Calculated properties

Compound  Symmetry  System  Method  Formation enthalpy [eV per atom]  lab value
Ca3Ag2Cl8  C2/m  -  r2SCAN  -2.07  -
monoclinic Ga(NO2)(NO3)4  #5  -  r²SCAN+rVV10  -0.46  -
tetragonal Ti3Pd12Cd  #123  -  BEEF-vdW  -0.54  -
orthorhombic TaPt2  #71  -  r2SCAN  -0.80  -
monoclinic ordered Cu2SiTe0.125Se2S0.875  #6  -  r²SCANh  -0.43  -
hexagonal ScNiSn  #189  -  r²SCAN+rVV10  -0.68  -
tetragonal U8PtSb8Te7  #107  -  r²SCAN+rVV10  -0.84  -
InSn2I5  I4/mcm  -  r²SCAN+rVV10  -0.51  -
tetragonal MnIrO4  #109  -  r²SCANh  -1.40  -
orthorhombic BaGeN2  #61  -  HSE06  -0.48  -
Sr3LaNb3O12  R3  -  HSE06  -3.10  -
cubic Er2ZnS4  #227  -  r²SCAN+rVV10  -1.96  -
cubic Ta4Mo3Ir  #229  -  PBEsol  -0.34  -
hexagonal cesium magnesium bromide  #194  -  r²SCAN+rVV10  -1.91  -
Zr2Fe  I4/mcm  -  PBEsol  -0.17  -
orthorhombic TiV2GeN  #63  NM calculation  r2SCAN  -0.94  -
monoclinic MgHf5N6  #12  -  PBEsol  -1.79  -
V3Pd5  Pbam  -  r2SCAN  -0.26  -
monoclinic Li2ZnSnSe4  #7  -  r2SCAN  -0.95  -
Ga2GeTe  I-42d  -  HSEsol  -0.23  -
monoclinic Ba2Zn(PO4)2  #12  -  r2SCAN  -2.80  -
orthorhombic Tb2FeCo2  #71  -  r2SCAN  -0.10  -
tetragonal La3Si2  #127  -  r²SCAN+rVV10  -0.71  -
P-gold(I) bromide  -  -  r²SCAN+rVV10  -0.11  formation enthalpy -14 kJ/mol (powder, 298.15 K, evaluated thermochemical table)